Sn₄Ge₃ (P1, no. 1), neutral interstitial Li, supercell size: 28 atoms | HSE06 | density of states within about 0.4 eV of the Fermi level 0.114 states/eV per atom
CdIn₂Se₄ (cadmium indium selenide) (I4₁/amd, no. 141) | r2SCAN+rVV10 | calculated widest gap near the Fermi level 0.794 eV | calculated gap between filled and empty levels 0.794 eV [observed: CdIn2Se4 (P-42m): band gap = 1.55 eV (photocurrent spectral response in a photoelectrochemical cell)]
Ti₃CoS₆ (R-3, no. 148), neutral missing S atom, 30-site supercell, all Δμ = 0 relative to the elemental phases | HSE06 (remark: doubtful: it includes the strain energy of another functional's geometry) | defect formation energy 2.84 eV
HfV₃C₄ (11-20) surface (R-3m, no. 166), thickness t = 7.5 Å | BLYP (remark: doubtful: it includes the strain energy of another functional's geometry) | surface energy 2.45 J/m²
GeSe (germanium selenide), 2D sheet | r2SCAN+rVV10 (remark: doubtful) | electron affinity 3.35 eV
HfPdNiAl (11-20) surface (P-6m2, no. 187), thickness t = 6.2 Å | PBEsol | density of states within about 0.2 eV of the Fermi level 0.837 states/eV per atom
Mg₃NiPd₂Ga₃ (P-62m, no. 189) | WC (remark: doubtful) | density of states within about 0.4 eV of the Fermi level 0.395 states/eV per atom
Mg₄ScZn₅ (P4/mmm, no. 123), neutral missing Zn atom (site 2 of 3), supercell size: 40 atoms | HISS | density of states within about 0.4 eV of the Fermi level 0.300 states/eV per atom
Mg4IrRhGe2 (P-6m2) | PET-OMat-S (machine-learned potential) | elastic constant C44 53.55 GPa | Poisson's ratio (Hill average) 0.262 | longitudinal speed of sound in a polycrystal 5.093 km/s | transverse speed of sound in a polycrystal 2.894 km/s | elastic Debye temperature 367.9 K
Ti₈Al (I4/mmm, no. 139), substitutional Ta impurity at the Ti site (next to 2 Al and 10 Ti), on 1 of 24 sublattice sites | SOGGA | density of states within about 0.4 eV of the Fermi level 1.348 states/eV per atom
La₃Ni₂N₃P₂ (100) surface (I4/mmm, no. 139), thickness t = 3.8 Å | HSE06 | calculated band gap 0.00 eV
PtInF6 (P-1), neutral Pt vacancy, 32-atom cell | PBEsol | density of states within about 0.4 eV of the Fermi level 0.009 states/eV per atom
Bi₂TeSe₂ (Cm, no. 8) | SevenNet-0+D3(BJ) (machine-learned potential) | shear modulus (Hill average) 12.07 GPa | Young's modulus (Hill average) 32.93 GPa | energy of mixing from Bi2Te3 and Bi2Se3 in the R3m structure -8.597 meV/atom | Poisson's ratio (Hill average) 0.365
CaY₂Cu₆ (P6/mmm, no. 191) | r²SCAN | lattice constant a 7.271 Å | lattice constant c 3.632 Å | density 5.982 g/cm³ | mean distance to the nearest neighbour 2.611 Å | shortest distance between two atoms 2.402 Å
MgCd3SeTe3 (P3m1) | SevenNet-0 (machine-learned potential) (remark: without LO-TO splitting) | top optical phonon 250 cm⁻¹
ZnGa₆SnN₈ (Pm, no. 6) | HSE06 | calculated widest gap near the Fermi level 2.019 eV | calculated gap between filled and empty levels 2.019 eV
ZrSiO₄ (zirconium silicate) (I4₁/amd, no. 141), substitutional Lu impurity at the Zr site, on 1 of 8 sublattice sites | HSE06 | calculated widest gap near the Fermi level 6.370 eV | calculated gap between filled and empty levels 0.000 eV [observed: undoped ZrSiO4 (body-centred tetragonal, I41/amd): band gap = 6.5 eV (approximate experimental value)]
Co₃Si, (100) slab, thickness ~8 Å, Fe replacing the outermost Co atoms | r²SCAN (remark: doubtful) | density of states within about 0.2 eV of the Fermi level 0.558 states/eV per atom | spin polarisation near the Fermi level -49.56 %
TaCu2Al (P4/mmm), (110) surface, 10.1 Å film | r²SCAN | work function 4.43 eV
HfZr₅MnZn₅ (Imm2, no. 44) | r²SCAN | volume 17.9 Å³ per atom
Rh₃Cu₇ (110) surface (C2/m, no. 12), thickness t = 7.0 Å | r²SCAN | mean distance to the nearest neighbour 2.495 Å | distance between the film's outermost nuclei 6.145 Å | shortest distance between two atoms 2.479 Å
V₄Fe₄Ir₅ (100) surface (I4/m, no. 87), thickness t = 4.7 Å | PBEsol (remark: doubtful) | density of states within about 0.2 eV of the Fermi level 1.022 states/eV per atom | spin polarisation near the Fermi level -30.88 % | largest spin moment on one atom 2.744 μB
Cd3HgZn2Te6 (Pm), neutral Zn vacancy (site 2 of 2), 24-atom cell, from the pure elements | WC (remark: doubtful: it includes the strain energy of another functional's geometry) | defect formation energy 2.19 eV
BaMoO4 (P21/m) | r²SCAN (remark: doubtful) | mean electron mass 3.68 electron masses